[SevenNet-l3i5 (machine-learned potential)] yttrium niobate [P21]: volume = 12.5 Å³ per atom [experimental value: YNbO4 (C2/c): volume = 12.22 Å³/atom (diffraction)]
[LDA] 4H-Ge [P63/mmc]: computed band gap = 0.00 eV
[PW91] CoAuCuIn [F-43m], (110) surface, 4.3 Å film: density of states within about 0.2 eV of the Fermi level = 1.127 states/eV per atom
[GGA-PBEsol] FeB4 [Pnnm], (010) surface, 10.5 Å film (remark: doubtful): mean distance to the nearest neighbour = 1.740 Å, distance between the film's outermost nuclei = 9.943 Å, shortest distance between two atoms = 1.631 Å
[PET-OMat-S (machine-learned potential)] dicobalt carbide [Pnnm]: volume = 9.1 Å³ per atom [experimental value: volume = 9.38 Å³/atom (diffraction)]
[HSE06@PBE] wurtzite AlP [P63mc], (11-20) surface, 3.9 Å film: electron affinity = 3.46 eV
[GGA-PBEsol] In2AlAs3 (indium aluminum arsenide) [I-4m2]: lattice constant a = 4.205 Å, lattice constant c = 17.84 Å, density = 5.069 g/cm³, mean distance to the nearest neighbour = 2.552 Å, shortest distance between two atoms = 2.487 Å
[revTPSS] ordered Zr0.25Ti0.75Si [Pm], neutral Ti(Zr), simulation box of 32 atoms: density of states within about 0.4 eV of the Fermi level = 0.407 states/eV per atom
[r²SCAN] CoNiGe2Si2 [R3m], (11-20) surface, 3.9 Å film: work function = 4.65 eV
[LDA] IrRhPd2 intermetallic [C2/m], (010) face, 5.4-Å-thick slab: density of states within about 0.2 eV of the Fermi level = 1.750 states/eV per atom
[GGA-PBE] Li4Mg2AuGa intermetallic [R3m]: energy of formation = -0.34 eV per atom
[GGA-PBE] HfTiSi2 [Pmn21], (100) surface, 3.7 Å film: surface energy = 1.92 J/m²
[GGA-PBEsol] H2MnO2, neutral Vac(O) in a sheet, simulation box of 35 atoms (remark: not the ground state): height between the outermost atoms = 4.097 Å, mean outward shift of the defect site's first shell of neighbours = -1.206 Å, largest shift of a host atom = 1.206 Å
[GGA-PBEsol] ordered W0.75Mo0.25 [Cmmm], Cr(Mo), 25% Cr doping: density of states within about 0.4 eV of the Fermi level = 0.542 states/eV per atom
[PBE0@PBE] ordered Ge0.5Si2.5N4 [Pm], C(N) (site 7 of 8), substituted fraction x = 1/16: computed widest gap near the Fermi level = 3.076 eV, computed gap between filled and empty levels = 2.724 eV, net spin moment of the cell = 1 μB, largest spin moment on one atom = 0.225 μB
[r²SCAN] mitrofanovite Pt3Te4(10-11) surface, 10.4-Å-thick slab (remark: doubtful: it includes the strain energy of another functional's geometry): surface energy = 0.78 J/m²